Simulation summary

Q: What does r2SCAN give for ordered Ta₀.₅Nb₀.₅C in P3̄m1 (at 4 GPa)?
A: The lattice constant a is 3.677 Å, the lattice constant c is 8.826 Å, the density is 9.571 g/cm³, the mean distance to the nearest neighbour is 2.123 Å, the shortest distance from C to its first shell of neighbours is 2.123 Å and the longest distance from C to its first shell of neighbours is 2.221 Å.

Task: estimate the r2SCAN result for Sn2Ge3Se2Te3 in Imm2 (+3% uniaxial strain along [001]).
Answer: lattice constant a 4.114 Å, lattice constant b 6.050 Å, lattice constant c 23.14 Å, density 5.745 g/cm³, mean distance to the nearest neighbour 2.782 Å and shortest distance from Ge to its first shell of neighbours 2.632 Å

Q: What does r2SCAN give for Cu₃AsTe₄ in Pmn2₁ (+1.5% biaxial strain in the (001) plane)?
A: The lattice constant a is 8.547 Å, the lattice constant b is 7.339 Å, the lattice constant c is 6.883 Å, the density is 5.969 g/cm³, the mean distance to the nearest neighbour is 2.572 Å and the shortest distance from Te to its first shell of neighbours is 2.549 Å.

Task: estimate the HSE06 result for B₇N₄P₃ in I4̄m2.
Answer: lattice constant a 2.835 Å, lattice constant c 27.98 Å, density 3.316 g/cm³, mean distance to the nearest neighbour 1.722 Å, shortest distance from B to its first shell of neighbours 1.650 Å and longest distance from B to its first shell of neighbours 1.848 Å

Task: estimate the r2SCAN result for SnCu₂Te₃ in Imm2 (at 3 GPa).
Answer: lattice constant a 4.288 Å, lattice constant b 12.77 Å, lattice constant c 5.973 Å, density 6.383 g/cm³, mean distance to the nearest neighbour 2.563 Å and shortest distance from Cu to its first shell of neighbours 2.524 Å
Experimentally, SnCu2Te3 (Imm2) has a = 4.274, b = 12.833 Å (powder XRD, on the paper's own axes). Experimentally, SnCu2Te3 (phase not stated) at ambient pressure has a density of 6.23 g/cm³ (directly measured, not X-ray).

Q: What does HSE06+D3 give for C₁₀H₁₀Cl₂HgN₆O₂ in P1̄?
A: The lattice constant a is 3.869 Å, the lattice constant b is 6.297 Å, the lattice constant c is 14.83 Å, the density is 2.447 g/cm³, the mean distance to the nearest neighbour is 1.264 Å and the shortest distance from N to its first shell of neighbours is 1.008 Å.
Experimentally, it has a = 3.845, b = 6.417, c = 14.854 Å (single crystal, 298 K, single-crystal X-ray diffraction, on the paper's own axes).

Task: estimate the r2SCAN+rVV10 result for SnTe in Pnma (+2.4% biaxial strain in the (100) plane).
Answer: lattice constant a 12.14 Å, lattice constant b 4.532 Å, lattice constant c 4.891 Å, density 6.077 g/cm³, mean distance to the nearest neighbour 2.953 Å and shortest distance from Te to its first shell of neighbours 2.953 Å
Experiment gives unstrained SnTe (Fm-3m) a density of 6.48 g/cm³.

Task: estimate the HSE06 result for 15R-ZnS in R3m (+0.75% uniaxial strain along [0001]).
Answer: lattice constant a 3.835 Å, lattice constant c 47.40 Å, density 4.019 g/cm³, mean distance to the nearest neighbour 2.353 Å, shortest distance from Zn to its first shell of neighbours 2.352 Å and longest distance from Zn to its first shell of neighbours 2.364 Å
In the lab, unstrained ZnS (15R, R3m) shows a = 3.82, c = 46.8 Å (hexagonal axes). In the lab, unstrained ZnS (wurtzite 2H, P63mc) shows a density of 4.09 g/cm³ (X-ray density).

Task: estimate the r2SCAN result for Fe₂NbBa₃S₉ in P3̄m1.
Answer: lattice constant a 6.783 Å, lattice constant c 8.373 Å, density 4.505 g/cm³, mean distance to the nearest neighbour 2.597 Å, shortest distance from Fe to its first shell of neighbours 2.354 Å and longest distance from Fe to its first shell of neighbours 2.430 Å

Q: What does r2SCAN give for VLuO₃ in Pnma?
A: The lattice constant a is 5.643 Å, the lattice constant b is 7.481 Å, the lattice constant c is 5.193 Å, the density is 8.300 g/cm³, the mean distance to the nearest neighbour is 2.021 Å and the shortest distance from Lu to its first shell of neighbours is 2.183 Å.
Experimentally, VLuO3 (Pnma) has a = 5.561 Å (quoted experimental value, on the paper's own axes).

Q: What does PBEsol give for NbTaFeO₆ in Cm (spins parallel)?
A: The lattice constant a is 9.777 Å, the lattice constant b is 3.758 Å, the lattice constant c is 6.546 Å, the density is 6.469 g/cm³ and the mean distance to the nearest neighbour is 1.875 Å.

Task: estimate the PBE+U result for VCoSr₄O₈ in Pmmn.
Answer: lattice constant a 3.839 Å, lattice constant b 12.49 Å and lattice constant c 7.947 Å

Task: estimate the r2SCAN result for MgHg2Zn2S5 in C2221.
Answer: lattice constant a 5.635 Å, lattice constant b 28.49 Å, lattice constant c 5.640 Å, density 5.256 g/cm³ and mean distance to the nearest neighbour 2.417 Å

Q: What does rev-vdW-DF2 give for GeSbF₅ in P1?
A: The lattice constant a is 5.885 Å, the lattice constant b is 6.265 Å, the lattice constant c is 7.188 Å, the density is 4.295 g/cm³ and the mean distance to the nearest neighbour is 1.969 Å.

Q: What does r2SCAN+D3(BJ) give for Sb₂S₃ in P2₁/m?
A: The lattice constant a is 7.865 Å, the lattice constant b is 3.821 Å, the lattice constant c is 8.341 Å, the density is 4.511 g/cm³, the mean distance to the nearest neighbour is 2.534 Å and the β of the conventional cell is 93.86 °.
Measurements on Sb2S3 (stibnite, Pnma) find a density of 4.63 g/cm³ (calculated from X-ray cell).

Task: estimate the HSE06+D3 result for C₄H₈N₂O₂Se in P1̄ (at 1.5 GPa).
Answer: lattice constant a 5.810 Å, lattice constant b 6.722 Å, lattice constant c 8.441 Å, density 2.116 g/cm³, mean distance to the nearest neighbour 1.166 Å and shortest distance from C to its first shell of neighbours 1.071 Å

Task: estimate the r2SCAN result for Cd₂SnPb₃Te₆ in P3̄m1.
Answer: lattice constant a 4.503 Å, lattice constant c 43.90 Å, density 7.457 g/cm³ and mean distance to the nearest neighbour 3.149 Å

Q: What does PBEsol give for ScHfCoZn in P4mm (spins alternating (100) planes)?
A: The lattice constant a is 3.209 Å, the lattice constant c is 6.343 Å, the density is 8.841 g/cm³ and the mean distance to the nearest neighbour is 2.717 Å.

Q: What does PBEsol give for FeNiGa2 in P4/mmm?
A: The lattice constant a is 4.001 Å, the lattice constant c is 2.911 Å, the density is 9.050 g/cm³ and the mean distance to the nearest neighbour is 2.474 Å.

Q: What does PBEsol give for Fe₄MnV₅ in P4/mmm (-1.5% biaxial strain in the (001) plane)?
A: The lattice constant a is 2.795 Å, the lattice constant c is 14.46 Å, the density is 7.834 g/cm³, the mean distance to the nearest neighbour is 2.444 Å, the shortest distance from Fe to its first shell of neighbours is 2.444 Å and the longest distance from Fe to its first shell of neighbours is 2.463 Å.

Q: What does r2SCAN give for Sn₄AgPt₂ in R3̄m?
A: The lattice constant a is 4.411 Å, the lattice constant c is 27.74 Å, the density is 10.37 g/cm³ and the mean distance to the nearest neighbour is 2.749 Å.

Q: What does PBEsol give for AlMn₃B₄ in Pmmm?
A: The lattice constant a is 2.796 Å, the lattice constant b is 2.917 Å, the lattice constant c is 8.103 Å, the density is 5.905 g/cm³, the mean distance to the nearest neighbour is 1.952 Å and the shortest distance from B to its first shell of neighbours is 1.727 Å.

Q: What does r2SCAN+rVV10 give for NbHf₄S₈Te₂ in P3m1 (+2% uniaxial strain along [11-20])?
A: The lattice constant a is 3.645 Å, the lattice constant c is 30.42 Å, the density is 6.183 g/cm³, the mean distance to the nearest neighbour is 2.569 Å, the shortest distance from Te to its first shell of neighbours is 2.819 Å and the longest distance from Te to its first shell of neighbours is 2.874 Å.

Task: estimate the PBEsol result for CoIrSc₂ in P4/mmm.
Answer: lattice constant a 4.452 Å, lattice constant c 3.137 Å, density 9.107 g/cm³ and mean distance to the nearest neighbour 2.723 Å

Q: What does r2SCAN give for Pt₇Mn₃ in C2/m (no spin)?
A: The lattice constant a is 13.90 Å, the lattice constant b is 3.770 Å, the lattice constant c is 5.442 Å, the density is 18.17 g/cm³ and the mean distance to the nearest neighbour is 2.566 Å.

Q: What does r2SCAN+D3(BJ) give for cyclododecasulfur (S) (at 1.5 GPa)?
A: The lattice constant a is 4.408 Å, the lattice constant b is 8.947 Å, the lattice constant c is 14.11 Å, the density is 2.296 g/cm³, the mean distance to the nearest neighbour is 2.044 Å and the shortest distance from S to its first shell of neighbours is 2.042 Å.
Measurements on S (Pnnm) find a = 4.725, b = 9.104, c = 14.532 Å (diffraction, on the paper's own axes). Measurements on S (cyclododecasulfur (S12), orthorhombic, Pnnm) at ambient pressure find a density of 2.02 g/cm³ (single crystal, X-ray).

Q: What does PBEsol give for Rh₂CrCa in P4/mmm (at 3 GPa)?
A: The lattice constant a is 2.936 Å, the lattice constant c is 7.189 Å, the density is 7.980 g/cm³, the mean distance to the nearest neighbour is 2.631 Å, the shortest distance from Cr to its first shell of neighbours is 2.529 Å and the longest distance from Cr to its first shell of neighbours is 2.529 Å.

Q: What does r2SCAN give for Pb2ZnSnTe4 in P4/mmm (at 1.5 GPa)?
A: The lattice constant a is 4.453 Å, the lattice constant c is 12.42 Å, the density is 7.475 g/cm³, the mean distance to the nearest neighbour is 3.005 Å, the shortest distance from Pb to its first shell of neighbours is 3.038 Å and the longest distance from Pb to its first shell of neighbours is 3.173 Å.

Q: What does r2SCAN give for ZrBi₂Ag₂O₄Se₂ in I4/mmm (+0.75% biaxial strain in the (001) plane)?
A: The lattice constant a is 3.861 Å, the lattice constant c is 24.77 Å, the density is 8.516 g/cm³, the mean distance to the nearest neighbour is 2.465 Å, the shortest distance from O to its first shell of neighbours is 2.292 Å and the longest distance from O to its first shell of neighbours is 2.730 Å.

Task: estimate the r2SCAN result for Al₂LuYO₆ in P3̄m1 (-1% uniaxial strain along [1-100]).
Answer: lattice constant a 3.390 Å, lattice constant c 11.48 Å, density 5.975 g/cm³, mean distance to the nearest neighbour 1.924 Å, shortest distance from Al to its first shell of neighbours 1.814 Å and longest distance from Al to its first shell of neighbours 1.968 Å

Q: What does r2SCAN give for La3Cu4Ga4 in I-43m?
A: The lattice constant a is 7.609 Å, the density is 7.161 g/cm³ and the mean distance to the nearest neighbour is 2.580 Å.

Task: estimate the r2SCAN result for Nb2MoO6 in P-31m (P-31m order with 67% unlike pairs).
Answer: lattice constant a 5.106 Å, lattice constant c 4.501 Å, density 6.172 g/cm³ and mean distance to the nearest neighbour 2.018 Å